Simulation summary

formula & symmetry & case & expt. & method & remark & result \\
\hline
CdHgSe2 & P3m1 & - & - & PBEsol & - & lowest optical phonon at the zone centre (negative if imaginary) 25.73 cm⁻¹ \\
ordered Ge0.5Si0.5O2 & Fmmm & - & - & SevenNet-0 (machine-learned potential) & - & formation energy -2.2 eV per atom \\
PbCd2S3 & Cc & P1 order & - & PBEsol & - & energy relative to the Imm2 order -5.453 meV/atom \\
WMoS3Se & P3m1 & +1.5% biaxial strain in the (0001) plane & - & PBE & - & theoretical smallest direct gap 1.433 eV \\
fcc gold & - & - & volume = 16.88 Å³/atom (293 K, diffraction) & revPBE & - & volume 19 Å³ per atom \\
TaBiV2O10 & Pm & - & - & PBEsol & doubtful: the gap is so narrow that the bands may be crossed or inverted & theoretical band gap 0.1 eV \\
In2AlGaS6 & R3 & - & - & PBEsol & - & formation energy -0.7 eV per atom \\
molybdic anhydride & Cmcm & at 4 GPa & MoO3 (orthorhombic alpha-MoO3, Pnma): smallest direct gap = 3.2 eV (nanostructure, diffuse reflectance spectroscopy) & PBE0 & - & theoretical smallest direct gap 2.567 eV \\